Calculations on Ge₂HfO₈Zr (space group I4̄, tetragonal) with AM05 (remark: doubtful: it includes the strain energy of another functional's geometry) yield a heat of formation of -2.60 eV per atom.

With PBE+U, we obtain for Cu₂F₇InNi (space group Imma, orthorhombic) a largest on-site spin moment of 1.840 μ_B.

With GFN1-xTB (tight binding), we obtain for AlGa₅N₆ (space group R3, rhombohedral) a lowest optical-branch frequency at the BZ center (negative for an imaginary mode) of 99.20 cm⁻¹.

Calculations on Al₂Rh (space group P4/mmm, tetragonal) with GGA-PBEsol yield a D(E) averaged from about 0.4 eV below to about 0.4 eV above E_F of 0.379 states/eV per atom.

With DFT-LDA, we obtain for HfO₆Pb₂Sn (space group P4/mmm, tetragonal) (P = 10 GPa) a volume of 12.8 Å3/atom.

With GGA-PBEsol, we obtain for beta-GaInO₃ ((001) plane strained biaxially by +0.8%) a volume of 12.5 Å3/atom. Experiment gives unstrained GaInO3 (P63/mmc) a volume of 11.42 Å³/atom (diffraction).

Calculations on CaMn₃Si₇ (space group R3̄c, rhombohedral) with GGA-PBE yield a computed gap between occupied and unoccupied bands at the sampled k-points (may overestimate the band gap, reported as 0 below 0.1 eV) of 0.00 eV.

With HSE06 hybrid DFT, we obtain for In2GaAlAs4 (space group Pm) (-1.5% biaxial strain in the (100) plane) a computed VBM–CBM gap of 0.71 eV.

Calculations on CrFe₃O₆ (space group R3, rhombohedral) with GGA-PBEsol yield a net magnetic moment μ of 0.20 μB per atom.

Calculations on ordered Sn₀.₂₅Si₀.₇₅O₂ (space group P3, trigonal) with SevenNet-0 (machine-learned potential) yield a volume of 18.0 Å3/atom.

With SevenNet-l3i5 (machine-learned potential), we obtain for BaO₆PbZr₂ (space group P4/mmm, tetragonal) a heat of formation of -2.80 eV per atom.

With GGA-PBEsol, we obtain for AlMo₄TaW₂ (space group R3̄m, rhombohedral) a D(E) averaged from about 0.2 eV below to about 0.2 eV above E_F of 0.710 states/eV per atom.

With GGA-PBE, we obtain for C54 TiSi2 (space group Fddd) a longest Si–X distance (X = first-shell neighbor) of 2.803 Å.

Calculations on As₂Co₂La (space group I4/mmm, tetragonal) ((001) plane strained biaxially by +3%) with GGA-PBEsol yield a DOS at the Fermi level of 0.451 states/eV per atom, a spin polarization near E_F of -6.19 %, a largest on-site spin moment of 0.861 μ_B and a direction-averaged in-plane stress σ_ip (positive for tension) of 5.556 GPa.

Calculations on Sb₂Se₂Te (space group R3m, rhombohedral) ((0001) biaxial strain, ε_∥ = +2%, ε_⊥ = 0) with PBE+D3(BJ) yield an energy difference ΔE with respect to the unstrained lattice of 7.454 meV per atom and a direction-averaged in-plane stress σ_ip (positive for tension) of 2.092 GPa.

With r2SCAN meta-GGA, we obtain for Al₁₂NbTaTi₂ (space group Pmmm, orthorhombic) a heat of formation of -0.43 eV per atom.

Calculations on CuFe (space group P-6m2) with GGA-PBEsol yield a volume of 11.2 Å3/atom.

Calculations on TiO2-II (space group Pbcn) (-3% uniaxial strain along [010], other dimensions held) with r2SCAN meta-GGA (remark: doubtful) yield an average electron effective mass of 2.91 m_0. When unstrained TiO2 (anatase, I41/amd) is measured, the electron mass is 1 m_e (smallest effective mass, slightly oxygen-deficient).

Calculations on ordered Zr₀.₅Ti₀.₅N (space group R3̄m, rhombohedral) with GGA-PBEsol yield a volume of 10.5 Å3/atom.

Calculations on a free-standing 2D crystal of FePTe₃ (uniaxial ΔL/L_0 = +4% along the in-plane direction orthogonal to a shortest lattice vector) with DFT-LDA yield an energy difference ΔE with respect to the unstrained lattice of 11.71 meV per atom, a uniaxial stress as force per unit width (positive for tension) of 2.386 N/m and a D(E) averaged from about 0.2 eV below to about 0.2 eV above E_F of 0.537 states/eV per atom.

Calculations on I₂O₂PbZr (space group P4mm, tetragonal) with SevenNet-0+D3(BJ) (machine-learned potential) yield a modulus of rigidity (Hill average) of 21.47 GPa, a Young's modulus (Voigt–Reuss–Hill average) of 54.99 GPa, an elastic tensor component C11 of 110.5 GPa, an elastic tensor component C12 of 41.69 GPa, an elastic tensor component C13 of 19.76 GPa and an elastic tensor component C33 of 43.13 GPa.

With MS2, we obtain for Pt (space group Fm-3m) a volume of 14.9 Å3/atom. In the lab, it shows a volume of 15.08 Å³/atom (diffraction).

With SevenNet-l3i5 (machine-learned potential), we obtain for IrSi₄Ti (space group Amm2, orthorhombic) a volume of 14.1 Å3/atom.

Calculations on GePt (space group P2₁3, cubic) with GGA-PBEsol yield a computed VBM–CBM gap of 0.00 eV. Measurements on GePt (Pnma) find a band gap of 0 eV (a metal, no gap).

Calculations on hexagonal LaCl3 (space group P63/m) with GGA-PBE yield a computed minimum vertical band gap of 3.916 eV. In experiments on it, the optical gap is 6.53 eV (10 K, luminescence excitation spectrum).

Calculations on CoNb₂Ru₃Ti₂ (space group Fmmm, orthorhombic) with PET-OMat-S (machine-learned potential) yield a volume of 15.2 Å3/atom.

With PBEsol+U, we obtain for MnTe (space group R3̄m, rhombohedral) a net magnetic moment μ of 0.00 μB per atom.

Calculations on GdSi₄Y (space group I4̄m2, tetragonal) (+2.25% [001]/[100] shear strain) with GGA-PBEsol yield a net magnetic moment μ of 1.13 μB per atom.

With r2SCAN meta-GGA, we obtain for CaSnTi2O6 (space group Amm2) (remark: doubtful: it includes the strain energy of another functional's geometry) a heat of formation of -3.00 eV per atom.

Calculations on Ga₂InO₆Sc (space group R3, rhombohedral) ((0001) plane strained biaxially by -1.5%) with GGA-PBE yield a volume of 11.1 Å3/atom.

Calculations on FePd (space group R3̄m, rhombohedral) ((0001) biaxial strain, ε_∥ = -3%, ε_⊥ = 0) with GGA-PBE yield a D(E) averaged from about 0.2 eV below to about 0.2 eV above E_F of 0.709 states/eV per atom, an average Fermi velocity of 4.465 10⁵ m/s, a spin polarization near E_F of -58.82 % and a largest on-site spin moment of 2.829 μ_B. In the lab, unstrained FePd (CuAuI type, P4/mmm) shows an ordered moment of 2.85 μB (for Fe).

With GGA-PBEsol, we obtain for CNb₂P (space group Pmc2₁, orthorhombic) (P = 4.5 GPa) a D(E) averaged from about 0.2 eV below to about 0.2 eV above E_F of 0.530 states/eV per atom.